Computed values

In experiments on K2SO4 (Pnma), the formation enthalpy is -1437.8 kJ/mol, or -2.1288 eV/atom (arcanite, 298 K). optB86b-vdW gives K2SO4 in Pnma an E_form of -2.0 eV atom⁻¹. In experiments on CsPbI2Br (P21/m), the volume is 48.16 Å³/atom (295 K, diffraction). HSEsol gives CsPbI2Br in Pnma a volume per atom of 44 Å³ per atom. HSE06 gives K4Nb2S11 in Pca2_1 (geometry: r2SCAN-rVV10) a calculated band-gap energy of 2.3 eV. revPBE predicts that ICl in P2_1/c (remark: it relaxed far from the starting structure) has a unit-cell parameter a of 14.148 Å, a b lattice parameter of 7.143 Å, a unit cell dimension c of 12.063 Å and a lattice parameter β of 107.75 degrees. PET-OMat, harmonic, on a structure that the potential relaxed and DFT didn't gives pyrochlore Y2Ti2O7 (remark: without LO-TO splitting) a highest-frequency Γ mode without LO–TO splitting of 751 cm-1. r²SCAN+U predicts that CuCrO2 in R-3m (remark: the highest polar mode's) has a frequency of the q = 0 transverse optical mode of 690 cm-1. When Pd3P2S8 (P-3m1) is measured, the volume is 22.54 Å³/atom (diffraction). LDA gives Pd3P2S8 in P-3m1 a volume per atom of 22 Å³ per atom. HSE06, corrected for spin-orbit coupling gives KIn(TeO3)2 in Pnma a calculated band-gap energy of 4.3 eV. In experiments on ZnGeN2 (Pna21), a = 5.467, b = 6.446, c = 5.191 Å (powder XRD, on the paper's own axes). AM05 gives orthorhombic ZnGeN2 in Pna2_1 a unit-cell parameter a of 5.443 Å, a b lattice parameter of 6.408 Å and a unit cell dimension c of 5.183 Å. In the lab, Fe3Si (Fm-3m) shows a C44 of 135 GPa (single crystal, 293 K, ultrasonic). vdW-DF3-opt2 predicts that gupeiite (Fe3Si) has a C33 of 304 GPa, a C44 of 150 GPa and a C66 of 150 GPa. revTPSS predicts that AlB2-type UB2 has a net magnetization of 0.0 μ_B/atom. Experiment gives ZnSiAs2 (I-42d) an electronic permittivity of 10.475 (along c). r²SCAN with independent particles and G0W0's gap predicts that chalcopyrite ZnSiAs2 in I-42d (on the r2SCAN structure) has an ion-clamped dielectric constant of 10.1. Measurements on CsGdCdSe3 (Cmcm) find a band gap of 2.54 eV (single crystal, (001) face). r²SCAN0 gives CsGdCdSe3 in Cmcm a calculated band-gap energy of 4.1 eV. Experiment gives Cu (Fm-3m) a bulk modulus of 140 GPa (cold-drawn). LDA predicts that fcc Cu has a bulk modulus B of 190 GPa. In the lab, CaNb2O6 (Pbcn) shows a = 14.986, b = 5.748, c = 5.225 Å (powder, X-ray diffraction, on the paper's own axes). vdW-DF2 predicts that CaNb2O6 in Pbcn has a unit-cell parameter a of 15.218 Å, a b lattice parameter of 6.002 Å and a unit cell dimension c of 5.317 Å. r²SCAN+rVV10 predicts that HoPO4 in I41/amd (remark: 4f levels left out) has a calculated smallest valence-to-conduction band separation at the same k-point of 6.91 eV. In the lab, ThRh3 (Pm-3m) shows a = 4.173 Å (diffraction). HSE06 predicts that L12 ThRh3 has a unit-cell parameter a of 4.079 Å. r²SCAN+U with independent particles and r²SCAN+U's gap, at long wavelengths gives ilmenite-type CoTiO3 (at the r2SCAN+U geometry) an index of refraction of 2.38 and a double refraction of 0.148. an optimally tuned hybrid with spin-orbit coupling gives RbAg2SbS4 in P3_221 (geometry: r2SCAN-rVV10) a calculated band-gap energy of 2.2 eV. PBEsol predicts that K3CdB5O10 in P2_1/c (remark: it relaxed far from the starting structure) has a unit-cell parameter a of 7.565 Å, a b lattice parameter of 19.291 Å, a unit cell dimension c of 8.434 Å and a lattice parameter β of 118.52 degrees. vdW-DF2 gives CsDyCdSe3 in Cmcm an E_form of -1.4 eV atom⁻¹. Measurements on Cd4As2Br3 (Pa-3) find a volume of 27.95 Å³/atom (150 K, diffraction). PBE0 gives Cd4As2Br3 in Pa-3 a volume per atom of 29 Å³ per atom. In the lab, Mn3Sn (P63/mmc) shows an ordered moment of 2.54 μB (single crystal, for Mn, single-crystal neutron diffraction at 300 K). HSEsol predicts that Mn3Sn in P6_3/mmc has a spin moment at the Mn site of 4.29 μ_B. As measured, Hf2InC (P63/mmc) has a = 3.31 Å (powder, X-ray diffraction). r²SCAN0 gives Hf2InC MAX phase a unit-cell parameter a of 3.311 Å and a unit cell dimension c of 14.754 Å. As measured, BaTiO3 (P4mm) has a formation enthalpy of -1641 kJ/mol (tetragonal). SCAN gives tetragonal BaTiO3 an E_form of -3.5 eV atom⁻¹. In experiments on Ti3SiC2 (P63/mmc), the bulk modulus is 206 GPa (MAX phase). RPBE predicts that Ti3SiC2 MAX phase has a bulk modulus B of 175 GPa. In experiments on PbTiO3 (P4mm), a = 3.896, c = 4.136 Å (tetragonal perovskite type). r²SCAN gives tetragonal perovskite PbTiO3 a unit-cell parameter a of 3.843 Å and a unit cell dimension c of 4.482 Å. Experiment gives Zr5Si3 (P63/mcm) a volume of 18.71 Å³/atom (diffraction). revPBE+D3 predicts that Mn5Si3-type Zr5Si3 in P63/mcm has a volume per atom of 18 Å³ per atom. BEEF-vdW predicts that Ba2YInTe5 in Cmc2_1 has an E_form of -1.3 eV atom⁻¹. revPBE gives YAP (YAlO3) a modulus of elasticity in shear (isotropic) of 107 GPa, an isotropic Young's modulus of 269 GPa, a Poisson's ratio of a randomly oriented polycrystal of 0.252, a C11 of 285 GPa, a C12 of 123 GPa and a C13 of 109 GPa. When Hf5Sn3 (P63/mcm) is measured, a = 8.39 Å (Mn5Si3 type). PBE gives Hf5Sn3 in P6_3/mcm a unit-cell parameter a of 8.445 Å and a unit cell dimension c of 5.727 Å. When ErPdSb (F-43m) is measured, the band gap is 0.28 eV (polycrystal, Arrhenius slope of high-temperature resistivity). B3LYP gives ErPdSb in F-43m (remark: 4f levels left out) a calculated band-gap energy of 0.9 eV.